| Crystal | Symmetry | Case | Functional | Remark | Result | lab value |
|---|---|---|---|---|---|---|
| LiSrSbS$_{3}$ | P2$_{1}$/c | - | HSE06@PBE | - | computed smallest direct gap 2.329 eV | - |
| PbSnS$_{2}$(010) surface | Amm2 | 4.1 Å film | HSE06@PBE | - | electron affinity 3.40 eV | - |
| Na$_{4}$Bi$_{3}$SbSe$_{8}$ | R$\bar{3}$m | - | PBE | - | formation energy -0.71 eV per atom | - |
| LiAu3 | Pm-3m | (111) surface, 4.6 Å film | SevenNet-l3i5 (machine-learned potential) | - | surface energy 0.60 J/m² | - |
| Ti$_{3}$MoN$_{2}$(100) surface | Imm2 | 4.1 Å film | r²SCAN | - | computed band gap 0.00 eV | - |
| ordered Ga$_{0.5}$In$_{0.5}$Sb | P3m1 | - | AM05 | - | computed band gap 0.00 eV | Ga0.5In0.5Sb (alloy, F-43m): band gap 0.34 eV |
| Nb2W2CN3 | Pm | neutral N vacancy (site 3 of 3), 24-atom cell, from the pure elements | PET-MAD-S 1.6 (machine-learned potential) | - | formation energy 2.02 eV | - |
| GaAl$_{3}$B$_{2}$As$_{4}$P$_{2}$ | Cm | - | r2SCAN+rVV10 | - | hole mass (harmonic mean over directions) 0.279 m_e | - |
| GeS(11$\bar{2}$0) surface | R3m | 5.6 Å film | HSE06@PBE | - | computed smallest direct gap 1.325 eV | bulk GeS (Pnma): smallest direct gap 1.6 eV (single crystal, room-temperature absorption) |
| K$_{2}$Se$_{3}$(110) surface | Cmc2$_{1}$ | 6.0 Å film | WC | - | electron affinity 2.87 eV | - |
| alpha-cristobalite-like CO$_{2}$(001) surface | - | 4.2 Å film | r2SCAN+D3(BJ) | - | surface energy -0.51 J/m² | - |
| Bi$_{2}$O$_{2}$Se | I4/mmm | neutral antisite bismuth on the selenium sublattice, 25-atom cell | PBE+D3(BJ) | doubtful | net spin moment of the cell 1 μB; largest spin moment on one atom 0.322 μB | - |
| GaAlNP(11$\bar{2}$0) surface | P3m1 | 3.5 Å film | PBEsol | - | electron affinity 3.22 eV | - |
| dhcp Pd(10$\bar{1}$0) surface | - | 9.5 Å film | r2SCAN+rVV10 | doubtful: it includes the strain energy of another functional's geometry | surface energy 1.94 J/m² | Pd (fcc, Fm-3m): mean surface energy 2.1 J/m² |
| orthorhombic Mo$_{2}$C(001) surface | - | 10.4 Å film | PBEsol | - | surface energy 3.60 J/m² | - |
| VMoH(010) surface | Cm | 4.7 Å film | PBE | - | computed band gap 0.00 eV | - |